Calculated properties

Formula  Space group  Case  Theory  Result  experimental value
CsYIn2I4Br2  #1  +1% [001] uniaxial strain  PBEsol  unit-cell parameter a 8.279 Å; unit-cell edge length b 8.286 Å; unit cell dimension c 8.740 Å; density ρ 4.176 g/cm³; mean nearest-neighbor separation 3.038 Å; shortest In nearest-neighbour distance 3.230 Å  -
CaLaInSn  #216  -  r2SCAN  unit-cell parameter a 7.810 Å; density ρ 5.752 g/cm³; mean nearest-neighbor separation 3.382 Å  -
CuSnF6  P-1  -  HSE06  unit-cell parameter a 5.253 Å; unit-cell edge length b 5.369 Å; unit cell dimension c 5.449 Å; density ρ 4.271 g/cm³; mean nearest-neighbor separation 1.935 Å  -
YPt2Au3  #44  -  r2SCAN  unit-cell parameter a 5.385 Å; unit-cell edge length b 5.459 Å; unit cell dimension c 7.581 Å; density ρ 15.95 g/cm³; mean nearest-neighbor separation 2.829 Å  -
cinnabar (HgS)  #154  (11-20) plane strained biaxially by +0.8%  r²SCAN+D3(BJ)  unit-cell parameter a 4.198 Å; unit cell dimension c 9.626 Å; density ρ 7.941 g/cm³; mean nearest-neighbor separation 2.378 Å; shortest S nearest-neighbour distance 2.378 Å; largest S–ligand distance in the first coordination shell 2.379 Å  unstrained HgS (P3121): a = 4.145, c = 9.496 Å; unstrained HgS (trigonal, red, P3121): density = 8.1 g/cm³ (293 K)
CaCdCu4O6  #25  -  r2SCAN  unit-cell parameter a 4.039 Å; unit-cell edge length b 10.02 Å; unit cell dimension c 3.554 Å; density ρ 5.806 g/cm³; largest Cu–ligand distance in the first coordination shell 2.023 Å  -
GeSi5N8  F-43m  at 4 GPa  r2SCAN  unit-cell parameter a 7.777 Å; density ρ 4.591 g/cm³; mean nearest-neighbor separation 1.824 Å; shortest Ge nearest-neighbour distance 1.837 Å; largest Ge–ligand distance in the first coordination shell 1.837 Å; (V − V_0)/V_0 -1.261 %  -
Ta2Co  #140  (001) plane strained biaxially by -1%  r2SCAN  unit-cell parameter a 6.018 Å; unit cell dimension c 5.004 Å; density ρ 15.42 g/cm³; mean nearest-neighbor separation 2.554 Å; shortest Co nearest-neighbour distance 2.502 Å; largest Co–ligand distance in the first coordination shell 2.581 Å  unstrained Ta2Co (I4/mcm): a = 6.116, c = 4.969 Å (diffraction)